Computed values

zinc germanium diarsenide [Pna21, no. 33] was studied in r2SCAN meta-GGA, where its volume equals 22.5 Å³ per atom. Measurements on ZnGeAs2 (I-42d) find a volume of 22.40 Å³/atom (diffraction). tetra-auricupride (AuCu) was studied in revTPSS, where its volume equals 14.2 Å³ per atom. In experiments on it, the volume is 14.39 Å³/atom (diffraction). Within r2SCAN meta-GGA, ordered CuIn0.5Ga0.5SeS [Fmm2, no. 42] is found to have a volume of 21.4 Å³ per atom. Sc2Pt4Cu2B [I4/mmm, no. 139] was studied in r²SCAN+SOC, where its volume equals 14.6 Å³ per atom.